First-principles data

Formula  Space group  Case  experimental value  Theory  Remark  Result
BiSb3S6  R3m  -  -  revPBE+D3  -  formation energy from the elements -0.37 eV per atom
AlLa3C  Pm-3m  -  -  r2SCAN+rVV10  -  calculated energy band gap 0.00 eV
Cd4S2SeTe  P3m1  -  -  DFT-r2SCAN  -  mean atomic volume 28.6 Å³ per atom
SnHfPb2O6  P4/mmm  -  -  PW91  -  calculated energy band gap 2.41 eV
Ga2InAs3  I-4m2  (001)-plane biaxial strain: +1.6%  -  GFN1-xTB (tight binding)  without LO-TO splitting  highest-frequency Γ mode without LO–TO splitting 230 cm^-1
Al5PAs3Sb  R3m  -  -  DFT-PBEsol  -  c13 37.00 GPa; c33 137.4 GPa; c44 32.81 GPa; ν_VRH 0.270; Vickers hardness predicted by an empirical model 5.697 GPa; longitudinal sound velocity v_l (polycrystalline) 5.756 km s⁻¹
Ti2YKO6  P4/mmm  6 GPa  -  DFT-PBE  -  lattice constant a 3.855 Å; cell parameter along the c axis 7.702 Å; density 4.638 g/cc; average nearest-neighbor distance 2.074 Å; shortest Ti nearest-neighbour distance 1.911 Å; longest Ti–neighbour distance in the first coordination sphere 1.943 Å
AlCo  P2/m  -  AlCo (Pm-3m): formation enthalpy = -110 kJ/mol, or -0.56 eV/atom (thermochemical measurement)  WC  doubtful: it includes the strain energy of another functional's geometry  formation energy from the elements -0.41 eV per atom
Hf2CSi  Pmm2  -  -  DFT-r2SCAN  -  density of states N(E) averaged over approximately E_F ± 0.2 eV 0.342 states/eV per atom; mean Fermi velocity ⟨v_F⟩ 3.196 10⁵ m/s
MoWS2Se2  Cm  uniaxially strained by +1.6% along [010]  -  PET-MAD-S 1.6+D3(BJ) (machine-learned potential)  -  mean atomic volume 19.5 Å³ per atom
Ni6CoMn  P4/mmm  (001)-plane biaxial strain: +1.6%  -  DFT-PBEsol  -  lattice constant a 3.540 Å; cell parameter along the c axis 6.879 Å; density 8.976 g/cc; average nearest-neighbor distance 2.454 Å; shortest Ni nearest-neighbour distance 2.440 Å; longest Ni–neighbour distance in the first coordination sphere 2.503 Å
LiAuAsCl  Pmmn  -  -  PBE+D4  doubtful: the k-mesh, or the interpolation on it, may be too coarse  density of states N(E) averaged over approximately E_F ± 0.2 eV 0.165 states/eV per atom